Computed values

InBiI2Br4 (P1, #1), nanosheet, 1 layer | rVV10 | computed band gap 2.09 eV
GaAl2PAs2 (Imm2, #44) | HSE06@PBE | computed band gap 2.11 eV
AlGaNAs (P3m1, #156), (11-20) surface plane, 7.1 Å film | RPBE | computed band gap 0.62 eV
K2Pb2Si2O7 (P-3), (10-10) surface, 9.9 Å film | HSE06+D3(BJ) | computed band gap 4.21 eV
rock salt SnTe (Fm-3m, #225), (001) surface plane, 6.3 Å film | SCAN | computed band gap 0.43 eV; vs experimental value: bulk SnTe (Fm-3m): band gap = 0.18 eV
delta-GaSe (P63mc, #186), nanosheet, 1 layer | PBE0@PBE | computed band gap 3.55 eV; vs experimental value: GaSe (P63mc): band gap = 3.5 eV (film, 1 layer, 77 K, scanning tunnelling spectroscopy)
PbSnI4 (P2/m), sheet, 3 layers | HSE06@PBE (remark: doubtful: the step to a band edge, which was taken from another method's bands, may not hold here) | computed band gap 2.65 eV
theta-Al2O3, (100) surface plane, 17.4 Å film | DFT-LDA | computed band gap 4.10 eV; vs experimental value: bulk Al2O3 (θ, C2/m): band gap = 7.4 eV